DFT results

Crystal, Symmetry, System, measured, Method, Remark, Result
In3Ga2P5, No. 5, "neutral antisite Ga on the P sublattice (GaP) (site 3 of 3), 30-atom simulation cell", -, HSE06, -, theoretical widest gap near the Fermi level 1.206 eV; theoretical gap between filled and empty levels 0.000 eV
chalcopyrite-type ZnSiP2, -, "Na dopant on a Zn site (NaZn), 1 out of 8", "undoped ZnSiP2 (chalcopyrite, I-42d): band gap 2.07 eV (pseudodirect)", GGA-PBEsol, -, theoretical widest gap near the Fermi level 0.916 eV; theoretical gap between filled and empty levels 0.000 eV
Mg2Cd4Se3Te3, No. 8, "Sb dopant on a Mg site (SbMg) (next to 3 Se and 1 Te), 1 out of 6", -, HSE06, -, theoretical widest gap near the Fermi level 0.877 eV; theoretical gap between filled and empty levels 0.766 eV; net spin moment of the cell 1 μB; largest spin moment on one atom 0.395 μB
GaNbO4, I-4, "Hf substituting for Nb, 1 in 4", -, r²SCAN, -, theoretical widest gap near the Fermi level 5.242 eV; theoretical gap between filled and empty levels 0.000 eV
CdSn5Se6, No. 12, "neutral vacancy on the Se sublattice (VSe) (site 1 of 2), 36-atom simulation cell", -, HSE06, -, theoretical widest gap near the Fermi level 0.407 eV; theoretical gap between filled and empty levels 0.407 eV
wurtzite-stannite Cu2ZnSiSe4, -, "Ni dopant on a Cu site (NiCu), 1 out of 8", "Cu2ZnSiSe4 (Pmn21): band gap 2.35 eV (roughly, a direct gap, at room temperature, by electrolyte electroreflectance, on a single crystal)", DD-PBE0, -, theoretical widest gap near the Fermi level 1.318 eV; theoretical gap between filled and empty levels 1.318 eV; net spin moment of the cell 1 μB; largest spin moment on one atom 0.902 μB
alpha-TeO2, No. 92, "Ir dopant on a Te site (IrTe), 1 out of 8", "undoped TeO2 (α, P41212): optical gap 3.75 eV", HSE06, -, theoretical widest gap near the Fermi level 1.455 eV; net spin moment of the cell 1 μB; largest spin moment on one atom 0.580 μB
MgCd4ZnTe6, No. 156, "Ag dopant on a Cd site (AgCd) (site 3 of 4), 1 out of 12", -, HSE06, doubtful, theoretical widest gap near the Fermi level 1.528 eV; net spin moment of the cell 0.000 μB; largest spin moment on one atom 0.000 μB